Computed values

When monoclinic Y5Zn2 (C2/c, monoclinic) is calculated with r²SCAN, the cell volume per atom is 28.0 Å3/atom.

When cubic Mg3CdTe4 (P-43m, cubic) is calculated with r²SCAN+rVV10, the cell volume per atom is 33.7 Å3/atom.

When trigonal Cd3Te2S (P3m1, trigonal) is calculated with r²SCAN, the cell volume per atom is 31.8 Å3/atom.

When Ca4Au5Ge3 (Cm) is calculated with r²SCAN, the cell volume per atom is 21.4 Å3/atom.

When monoclinic Zn2Si2AsP3 (C2, monoclinic) is calculated with r²SCAN+rVV10, the cell volume per atom is 19.3 Å3/atom.

Measurements on In2Se3 (R-3m) find a volume of 27.85 Å³/atom (diffraction). When trigonal indium(III) selenide (In2Se3) (P-3m1, trigonal) is calculated with r²SCAN+rVV10, the cell volume per atom is 25.9 Å3/atom.

We ran r²SCAN on La5Pt2 (C2/c) and found that its cell volume per atom is 31.6 Å3/atom.

We ran r²SCAN on KMgBi (P4/nmm) and found that its cell volume per atom is 33.6 Å3/atom.

When monoclinic RbCu3Se2 (C2/m, monoclinic) is calculated with HSE06, the cell volume per atom is 21.2 Å3/atom.

As measured, NdSb (Fm-3m) has a volume of 31.70 Å³/atom (diffraction). We ran r²SCAN on NdSb (P4/mmm) (no spin) and found that its cell volume per atom is 29.0 Å3/atom.

We ran r²SCAN0 on Sr4CaO5 (C2/m) and found that its cell volume per atom is 16.3 Å3/atom.

We ran r²SCAN on tetragonal Ni14GaSi (P4/mmm, tetragonal) and found that its cell volume per atom is 10.7 Å3/atom.

When tetragonal YCo9Si4 (I4/mcm, tetragonal) is calculated with r²SCAN, the cell volume per atom is 12.1 Å3/atom.

Experiment gives K3Zn2F7 (I4/mmm) a volume of 14.60 Å³/atom (diffraction). We ran r²SCAN on Ruddlesden-Popper K3Zn2F7 and found that its cell volume per atom is 14.4 Å3/atom.

We ran r²SCAN on tetragonal ZnIn2SnSb4 (I-42m, tetragonal) and found that its cell volume per atom is 33.4 Å3/atom.

We ran r²SCAN on LuNiAl2 (Cmcm) and found that its cell volume per atom is 16.7 Å3/atom.

When RbLi6NbO6 (R-3m) is calculated with HSE06, the cell volume per atom is 10.1 Å3/atom.

When AgAlSe2 (I-42d) is measured, the volume is 23.83 Å³/atom (diffraction). When chalcopyrite silver aluminum selenide (I-42d, tetragonal) is calculated with r²SCAN+rVV10, the cell volume per atom is 24.3 Å3/atom.

When NaSb2Te4 (R-3m) is calculated with r²SCAN+rVV10, the cell volume per atom is 31.7 Å3/atom.

We ran r²SCAN on tetragonal Al2WO6 (P42/mnm, tetragonal) and found that its cell volume per atom is 9.6 Å3/atom.

We ran r²SCAN on tetragonal Zr3Al2O (P4/mbm, tetragonal) and found that its cell volume per atom is 17.6 Å3/atom.

When AgMgGaSe3 (Cc) is calculated with r²SCAN+rVV10, the cell volume per atom is 25.0 Å3/atom.

When Cd2Zn2TeSe3 (C2) is calculated with HSEsol, the cell volume per atom is 26.3 Å3/atom.

When Ba5Ag2 (C2/c) is calculated with r²SCAN, the cell volume per atom is 48.1 Å3/atom.

When orthorhombic Sr2Ni5Zn5 (Pmmm, orthorhombic) is calculated with r²SCAN, the cell volume per atom is 15.8 Å3/atom.

Experimentally, Tl2Cu2SnS4 (Ibam) has a volume of 22.58 Å³/atom (175 K, diffraction). We ran r²SCAN on orthorhombic Tl2Cu2SnS4 (Ibam, orthorhombic) and found that its cell volume per atom is 23.0 Å3/atom.

We ran HSE06 on tetragonal Zn5In2Te8 (I-4m2, tetragonal) and found that its cell volume per atom is 31.4 Å3/atom.

When Cu2CoSnS4 (I-42m) is measured, the volume is 19.63 Å³/atom (diffraction). When stannite-type copper cobalt tin sulfide is calculated with r²SCAN, the cell volume per atom is 19.4 Å3/atom.

We ran HSE06 on Y2GaTe (R-3m) and found that its cell volume per atom is 27.4 Å3/atom.

We ran r²SCAN+rVV10 on rhombohedral CaGeSe2 (R-3m, rhombohedral) and found that its cell volume per atom is 24.2 Å3/atom.

We ran r²SCAN on Hf3MoZn2 (Cmmm) and found that its cell volume per atom is 18.1 Å3/atom.

We ran r²SCAN on hexagonal Gd2PdAs2 (P63/mmc, hexagonal) and found that its cell volume per atom is 22.6 Å3/atom.